WSiC2 in P3m1
functional: GGA-PBE
lattice constant a: 3.114 Å
lattice constant c: 11.15 Å

Ga3Al2PAs4 in Cm
functional: PET-OMAD-S (machine-learned potential)
volume: 22.3 Å³ per atom

L12 Pd₃Ti in Pm3̄m, (111) slab, 4.5 Å film
functional: GGA-PBEsol
density of states within about 0.2 eV of the Fermi level: 0.917 states/eV per atom

NbSi₄Ti in P2₁/m, (010) slab, 3.6 Å film
functional: GGA-PBEsol
density of states within about 0.2 eV of the Fermi level: 0.627 states/eV per atom

Sn3S2Se4 in Cm, sheet, 2 layers
functional: DFT-LDA
cleavage energy: 0.21 J/m²

HfTi3O8 in Cmmm, neutral Ti vacancy (site 2 of 2), 24-atom cell, from the pure elements
functional: optB88-vdW
remark: doubtful: it includes the strain energy of another functional's geometry
formation energy: 15.58 eV

PdS2 in Pbca, (010) surface, 5.6 Å film
functional: GGA-PBEsol
surface energy: 0.42 J/m²

KCdSb in P4/nmm, (100) surface, 4.8 Å film
functional: r2SCAN meta-GGA
mean distance to the nearest neighbour: 3.053 Å
distance between the film's outermost nuclei: 2.912 Å
shortest distance between two atoms: 2.837 Å

zircon-type yttrium orthovanadate
functional: GGA-PBEsol
lattice constant a: 7.108 Å
lattice constant c: 6.246 Å
density: 4.290 g/cm³
mean distance to the nearest neighbour: 1.806 Å
mean distance from V to its 4 nearest neighbours: 1.710 Å
observed: a = 7.118, c = 6.289 Å (zircon, 293 K, diffraction), density = 4.22 g/cm³ (298 K)

YCI in C2/m, sheet, 2 layers
functional: r²SCAN+D3(BJ)
work function: 4.39 eV

Cd12S10TeSe in P1
functional: Stillinger-Weber (force field)
shear modulus (Hill average): 37.86 GPa
Young's modulus (Hill average): 93.47 GPa
highest zone-centre vibration of the computed cell: 376.2 cm⁻¹
energy of mixing from Cd6S5Se and Cd6S5Te in the Cm structure: 0.723 meV/atom
Poisson's ratio (Hill average): 0.234
longitudinal speed of sound in a polycrystal: 4.653 km/s

S₁₀Sn₄V in C2/m
functional: DFT-LDA
largest spin moment on one atom: 0.955 μB